Compound	Space group	System	Method	Remark	Result	measured
trigonal ordered Al0.25Ga0.75N	#156	-	PW91	-	calculated smallest direct gap 2.368 eV	Al0.25Ga0.75N (alloy, P63mc): band gap 3.95 eV (film, 106 nm, 300 K, spectroscopic ellipsometry)
Zr2GeSiTe8	Pmmm	-	GGA-PBEsol	-	density of states within about 0.4 eV of the Fermi level 0.609 states/eV per atom	-
MoSe2	-	2D sheet, biaxially strained in plane by +1%	GGA-PBEsol	without LO-TO splitting	highest zone-center phonon 353 cm-1	-
CdCu5	P6/mmm	-	PET-OMAD-S (machine-learned potential)	without LO-TO splitting	highest zone-center phonon 327 cm-1	-
trigonal MgAu2C2	#164	-	PET-OMat-S (machine-learned potential)	-	lowest optical phonon at the zone centre (negative if imaginary) -122.5 cm⁻¹	-
tetragonal ordered In0.5Ga0.25Al0.25P	#82	(100) plane strained biaxially by -1%	GFN1-xTB (tight binding)	-	volume 23.6 Å³/atom	-
trigonal InAl2Sb2As	#156	-	optB88-vdW	-	volume 29.7 Å³/atom	-
NaCl-type InTe	-	-	r²SCAN	-	bulk modulus 46 GPa	bulk modulus 69.7 GPa (6-coordinate)
elpasolite Cs2NaBiBr6	-	-	GGA-PBEsol	-	volume 36.8 Å³/atom	-
CsFeGe3O8	C2	-	PBE+U	-	formation energy -2.07 eV/atom	-
WMoTe4	-	sheet	HSE06@PBE	-	calculated band gap 1.68 eV	-
AgCu2Al	R-3m	-	GGA-PBEsol	doubtful: it includes the strain energy of another functional's geometry	formation energy -0.09 eV/atom	-